Q: What does r2SCAN+rVV10 give for KNaAl2S4 (space group I-4)?
A: The mean atomic volume is 23.2 Å^3/atom.

Q: What does r2SCAN+rVV10 give for V$_2$OCl$_2$ (space group I4/mmm)?
A: The mean atomic volume is 17.3 Å^3/atom.

Q: What does DFT-r2SCAN give for ZrBeSi (space group P6$_3$/mmc)?
A: The mean atomic volume is 14.5 Å^3/atom.

Task: estimate the DFT-r2SCAN result for K$_3$CuC$_4$ (space group R$\bar{3}$m).
Answer: mean atomic volume 23.8 Å^3/atom

Q: What does rev-vdW-DF2 give for (As$_2$I$_4$)(NH$_3$) (space group P1)?
A: The mean atomic volume is 26.9 Å^3/atom.

Q: What does r2SCAN+rVV10 give for K$_3$Au$_3$Bi$_2$ (space group P6$_3$mc)?
A: The mean atomic volume is 34.9 Å^3/atom.

Q: What does PBE0 give for KMg(CO$_3$)(HCO$_3$)·H$_2$O (space group P2$_1$)?
A: The mean atomic volume is 11.7 Å^3/atom.

Task: estimate the DFT-r2SCAN result for CuCo$_2$(CN)$_3$ (space group Cmc2$_1$).
Answer: mean atomic volume 11.4 Å^3/atom

Q: What does DFT-r2SCAN give for KMoReO$_6$ (space group P4mm)?
A: The mean atomic volume is 12.5 Å^3/atom.

Q: What does DFT-r2SCAN give for Li$_2$SrCaN$_2$ (space group P$\bar{4}$m2)?
A: The mean atomic volume is 16.6 Å^3/atom.

Task: estimate the DFT-r2SCAN result for CePtSi (space group P-6m2).
Answer: mean atomic volume 21.4 Å^3/atom

Q: What does DFT-r2SCAN give for Na$_2$NiC$_2$ (space group P$\bar{3}$m1)?
A: The mean atomic volume is 16.7 Å^3/atom.

Q: What does DFT-r2SCAN give for Ta$_2$N (space group P$\bar{3}$m1)?
A: The mean atomic volume is 13.3 Å^3/atom.

Task: estimate the DFT-r2SCAN result for MgZn2P2 (space group P42/nmc).
Answer: mean atomic volume 19.2 Å^3/atom

Task: estimate the r2SCAN+U result for RbAgNi$_2$F$_6$ (space group P4/mmm).
Answer: mean atomic volume 12.9 Å^3/atom

Task: estimate the DFT-HSE06 result for ZrO$_2$ (space group P$\bar{4}$3m).
Answer: mean atomic volume 11.0 Å^3/atom
In the lab, ZrO2 (P21/c) shows a volume of 11.88 Å³/atom (diffraction).

Task: estimate the r2SCAN+U result for CaMoO3(SeO3) (space group P3).
Answer: mean atomic volume 13.7 Å^3/atom

Q: What does r2SCAN+rVV10 give for ordered CdAs$_{0.5}$P$_{1.5}$ (space group Pc)?
A: The mean atomic volume is 24.1 Å^3/atom.

Q: What does r2SCAN+U give for LiCo$_2$AsO$_6$ (space group C2/m) (treated as non-magnetic)?
A: The mean atomic volume is 10.0 Å^3/atom.

Task: estimate the DFT-HSE06 result for RaBaW$_2$O$_8$ (space group I$\bar{4}$).
Answer: mean atomic volume 17.5 Å^3/atom

Q: What does DFT-r2SCAN give for YAlGeO5 (space group Pbam)?
A: The mean atomic volume is 10.6 Å^3/atom.

Task: estimate the r2SCANh result for Mg$_2$TiGeO$_6$ (space group R3).
Answer: mean atomic volume 9.9 Å^3/atom

Q: What does r2SCAN+U give for brownmillerite-type Ca$_2$Co$_2$O$_5$ (space group Pnma)?
A: The mean atomic volume is 11.9 Å^3/atom.
In the lab, Ca2Co2O5 (Pbcm) shows a volume of 12.01 Å³/atom (300 K, diffraction).

Task: estimate the r2SCAN+rVV10 result for Na2TcCl6 (space group R-3).
Answer: mean atomic volume 23.9 Å^3/atom